compound; space group; functional; computed E_g [eV]; measured
hexagonal Ba₂ZnSi₃; P6̄m2; r2SCAN+rVV10; 0.00; -
hexagonal bismuth bromide; P6₃/m; HSE06+D3; 3.17; -
tetragonal CdGeS₃; I4̄2d; HSE06; 3.13; -
RbGeBrF3; P1; HSE06; 4.48; -
CaGeAsBr3; P3m1; HSE06; 1.79; -
tetragonal CsInSi₂S₆; I4/mcm; r2SCAN+rVV10; 2.24; -
cubic Sr₃BiO; Pm3̄m; PBE; 0.00; -
hexagonal LaPt₂Ag₃; P6/mmm; r²SCAN; 0.00; -
hexagonal potassium borohydride; P6₃mc; r2SCAN+rVV10; 6.99; -
hexagonal Ti₃InB₄; P6̄m2; r²SCAN; 0.00; -
tetragonal lithium metaborate; -; DD-r2SCANH; 11.44; LiBO2 (P21/c): optical gap = 7.56 eV (vacuum-UV transmission cutoff)
tetragonal Rb₂CoH₅; P4/mmm; HSE06; 3.12; -
orthorhombic lanthanum(III) tungstate; Pbcn; HSE06; 6.21; -
monoclinic In₃AsSe₃; Cm; DD-r2SCANH with spin-orbit coupling; 1.47; -
tetragonal NaGa₂; P4/nmm; r²SCAN; 0.00; -
orthorhombic TlGaS₃; Cmc2₁; r2SCAN+rVV10; 0.91; -